Eu2(C2O4)(HPO3)2·4H2O (P-1): theory against experiment

Volume: calculated: r2SCAN meta-GGA 10.8 Å³/atom | lab: 10.88 Å³/atom (296 K, diffraction)